Computed values

Ni2Al2Si(11-20) (P3m1, no. 156) by r2SCAN (remark: on (11−20), nearest to Ni) -> dissociative adsorption barrier of gas-phase H2 (r2SCAN) 0.09 eV, r2SCAN E_act for H2_ads dissociation 0.01 eV, E_ads(dissociated H2, adjacent fragments, r2SCAN) -0.74 eV
In2O3: In2O3 with 2 F and 1 H added, in charge state −1, structure 089a82 by our DFT code (PBEsol) -> ΔE vs. initial structure 0.45 eV
TlHgCl3 (Pnma) by r²SCAN+rVV10 -> net magnetic moment μ 0.00 μB per atom
SnS:Na ([Na] = 10^19 cm⁻³, growth temperature 700 °C, anion share 1) by HSE (33% exact exchange) defect energies in mass action -> log10 p (cm^-3) 19.78, log₁₀ solid solubility (cm⁻³) 20.22, supersaturation in energy terms -0.350 eV
α-LiGaO2 by HSE06 -> calculated minimum direct band gap 6.12 eV; vs experiment: LiGaO2 (Pna21): band gap = 5.6 eV (powder, optical band gap)
NV⁻ in diamond with back Si at (+0.5, +0.5, 0)% strain, 0.555% ¹³C and 10% ²⁹Si by our DFT code (PBE, 216 sites) and PyCCE -> A_iso(¹³C, C1) 126 MHz, number of nuclear spins usable as memories per center 0.287, T2* (Ramsey) 3.41 µs, Hahn-echo coherence time T2 1.77 ms
Li2CaMo2N4 (R-3m, no. 166) by r2SCAN -> E_form -0.92 eV per atom
AgHg (Pmma, no. 51) by r2SCAN -> E_form 0.05 eV per atom
LaMgSi (P4/nmm), (111) surface by r2SCAN -> surface energy per unit area 0.86 J/m²
InSe:Cd ([Cd] = 10^18 cm⁻³, growth temperature 650 °C, anion share 1) by our DFT code (r²SCAN) -> log10 p (cm^-3) 17.78, acceptor ionization energy 0.0587 eV, log10 of the compensating charge concentration in cm⁻³ 15.06, supersaturation in energy terms 0.0972 eV
delafossite CuAlO2 (R-3m), (01-12) surface by HSE06, with the vacuum from r²SCAN+rVV10 -> ionization energy (HSE06) 5.75 eV, electron affinity χ calculated with HSE06 2.23 eV
La2Co2AlGe (P4mm, no. 99) by PBEsol -> E_form -0.48 eV per atom
Au on Pd(100) (strain +2%, substrate temperature 330 K, deposition rate 0.05 ML/s) by VASP (PBE) -> energy barrier for adatom migration on a terrace 0.644 eV, migration barrier over a descending step 0.518 eV, decimal logarithm of the island density per square centimetre 12.81, fraction of the seed layer still exposed at 1 ML 3.81 %, proportion of atoms entering the seed by place exchange 0.2 %
SnO:Tl ([Tl] = 10^18.3 cm⁻³, growth temperature 550 °C, anion share 1) by our DFT code (r²SCAN) (remark: in holes, at the solubility limit) -> log₁₀(doping limit/cm⁻³) 19.99
PdGa2(111) (Fm-3m, no. 225) by PET-MAD, on a structure that it relaxed and DFT didn't -> adsorption energy of atomic carbon with the structure optimized and evaluated by a machine-learning potential 3.81 eV, CH3 adsorption energy from relaxation with a machine-learned potential 0.48 eV, adsorption energy difference E_ads(C) − E_ads(CH3) from MLIP relaxations 3.33 eV
Tb2ThAl6 (P6/mmm, no. 191), pH: 7 by a Pourbaix diagram (r²SCAN, with tabulated energies of ions and oxides) -> Gibbs free energy relative to the stable Pourbaix phases at 0 V and pH 7 4.64 eV per atom, dissolved plus gaseous atom fraction on an O- and H-free basis (pH = 7, E = 0 V) 22 %, volume of O-bearing solid corrosion products normalized to the volume of material consumed (pH 7, 0 V) 1.7
RbLaO2 (R-3m, no. 166) by r2SCAN -> Eb (hydrogenic donor) 56.37 meV, orbit radius of a donor electron in the hydrogenic model 7.3 Å, total (electronic + ionic) dielectric constant ε0 for screening of a point charge 17.9
V2Si2O9 (C2/c, no. 15) by r2SCAN -> net magnetic moment μ 0.00 μB per atom
ZrIr3B2 (P6/mmm) by r2SCAN -> net magnetic moment μ 0.00 μB per atom
ballistically displaced Cd in GaSb subjected to −1.5% strain by PBEsol with the dimer method -> barrier to recombination 0.179 eV
Pa2NiGa4Te2 (I4/mmm) by r2SCAN -> mass density 8.98 g/cm^3, cohesive energy (E_coh) 4.33 eV per atom, DOS at the Fermi level 0.699 per eV per atom
Mg4ZnO5 (C2/m) by r2SCAN -> mass density 4.30 g/cm^3, cohesive energy (E_coh) 4.94 eV per atom
K4Ca(CN2)3 (Im-3m, no. 229) by a calculation of Eu²⁺'s light (r²SCAN+U ΔSCF and a learned potential's force constants) -> Eu²⁺ emission bandwidth at 300 K 229 meV
KRhPb4 (P4/nbm, no. 125) by PBE -> cell volume per atom 32.6 Å3/atom